First-principles data

ZrSiC2 (P3m1) by GGA-PBE -> volume 13.5 Å³ per atom
TaNbRu6 (P4/mmm), +3.6% shear strain between [001] and [110] by PET-OMAD-S (machine-learned potential) -> energy relative to the unstrained cell 9.377 meV/atom, shear stress 5.838 GPa
LiHTaNbO6 (No. 146) by GGA-PBE -> volume 9.9 Å³ per atom
CrPSe4, ultrathin sheet by rSCAN -> ionization potential 5.69 eV
Hf2TiS6, ultrathin sheet by GGA-PBEsol -> electron affinity 5.59 eV
KCrVO4 (Pmmn) by PBE+U -> volume 14.2 Å³ per atom
CaSn3O4, ultrathin sheet, at the lattice parameters of PbSn3O4 by rVV10 (remark: doubtful) -> ionization potential 5.34 eV
Ca3Cd8 (No. 229) by GGA-PBEsol -> volume 24.5 Å³ per atom
Nb2CSi (No. 59), pressure: 12 GPa by GGA-PBE -> computed band gap 0.00 eV
InTe (No. 12), +1.5% biaxial strain parallel to (001) by PBE+D3(BJ) -> computed band gap 0.00 eV [measured: unstrained InTe (I4/mcm): band gap = 0.22 eV (polycrystal, optical absorption)]
Pt5Ni3 (No. 35) by GGA-PBE -> density of states within about 0.2 eV of the Fermi level 1.581 states/eV per atom, spin polarisation near the Fermi level -51.06 %, largest spin moment on one atom 0.871 μB
InGaSe2, ultrathin sheet, at the lattice parameters of InGaS2 by PBEsol+D3 (remark: doubtful) -> mean electron mass 0.45 electron masses